First-principles data

Within DFT (r2SCAN), KIr$_{4}$As$_{2}$ (Cmmm) is found to have a ρ$_{calc}$ of 11.62 g/cm³, an energy relative to competing phases of 97 meV atom⁻¹, a cohesive energy (E$_{coh}$) of 5.30 eV atom⁻¹ and a DOS(E$_{F}$) of 0.74 per eV per atom. Within r²SCAN+U, Ra2CoPoO6 (Fm-3m) (remark: the magnetic order is undecided) is found to have a maximum magnetic moment on an individual atom of 2.57 μ_B, a saturation magnetisation μ_0M_s of 0.00 T and a spin polarization ratio at the Fermi energy (absolute value) of 0.0 %. Within DFT (r2SCAN), Co$_{2}$BeSi (P4/mmm) is found to have a maximum magnetic moment on an individual atom of 0.43 μ_B, a saturation magnetisation μ_0M_s of 0.00 T, a spin polarization ratio at the Fermi energy (absolute value) of 0.0 % and an energy change from FM to the most stable non-FM ordering of -12 meV per magnetic atom. CsPb (P4$_{2}$/nmc) was studied in DFT (r2SCAN), where its ρ$_{calc}$ equals 5.50 g/cm³, its energy relative to competing phases equals 14 meV atom⁻¹ and its cohesive energy (E$_{coh}$) equals 2.14 eV atom⁻¹. K$_{5}$AuBi$_{2}$ (I4/mcm) was studied in r²SCAN+rVV10, where its ρ$_{calc}$ equals 4.44 g/cm³ and its cohesive energy (E$_{coh}$) equals 2.08 eV atom⁻¹. Within HSEsol, sulvanite Cu$_{3}$NbS$_{4}$ (P$\bar{4}$3m) is found to have an E$_{form}$ of -0.74 eV atom⁻¹. hematite (Fe$_{2}$O$_{3}$) was studied in r²SCAN+U, where its ρ$_{calc}$ equals 5.23 g/cm³ and its energy relative to competing phases equals -71 meV atom⁻¹. Experiment gives it a density of 5.26 g/cm³ (α (hematite)). RuO2 (P42/mnm) (bands: r2scan, kelvin: 600) was studied in r²SCAN+DMFT on the frontier bands at 600 K, paramagnetic, where its paramagnetic DMFT energy gap in a low-energy model of the frontier bands equals 0.0 eV. Experimentally, RuO2 (P42/mnm) has a band gap of 0 eV (a metal, no gap). LaMgSi (P4/nmm) was studied in DFT (r2SCAN), where its maximum magnetic moment on an individual atom equals 0.29 μ_B, its saturation magnetisation μ_0M_s equals 0.13 T, its spin polarization ratio at the Fermi energy (absolute value) equals 3 % and its energy change from FM to the most stable non-FM ordering equals 17.7 meV per magnetic atom. NaBaP (P-62m) was studied in DD-RSH-CAM with spin-orbit coupling, where its calculated energy gap equals 1.73 eV. Within DFT (r2SCAN), LaMnPt (Pnma) is found to have an atomic volume of 22.2 Å3/atom. Within DFT (r2SCAN), Rb$_{2}$Li$_{3}$MnS$_{4}$ (Ibam) is found to have a maximum magnetic moment on an individual atom of 3.44 μ_B, a saturation magnetisation μ_0M_s of 0.00 T, a spin polarization ratio at the Fermi energy (absolute value) of 0.0 % and an energy change from FM to the most stable non-FM ordering of -163.4 meV per magnetic atom. Tl2BeCl4 (I-42m) was studied in r²SCAN+rVV10, where its atomic volume equals 26.8 Å3/atom. Within DFT (r2SCAN), LiCuMnSe$_{2}$ (P2/m) is found to have a net magnetization of 0.00 Bohr magnetons per atom. EuMg$_{2}$As$_{2}$ (P$\bar{3}$m1) was studied in DFT (r2SCAN) (remark: the magnetic order is undecided), where its maximum magnetic moment on an individual atom equals 6.86 μ_B, its saturation magnetisation μ_0M_s equals 0.67 T, its spin polarization ratio at the Fermi energy (absolute value) equals 100 % and its energy change from FM to the most stable non-FM ordering equals 0.0 meV per magnetic atom. Within DFT-PBE, HoZrS$_{2}$ (R$\bar{3}$m) is found to have an E$_{form}$ of -1.69 eV atom⁻¹.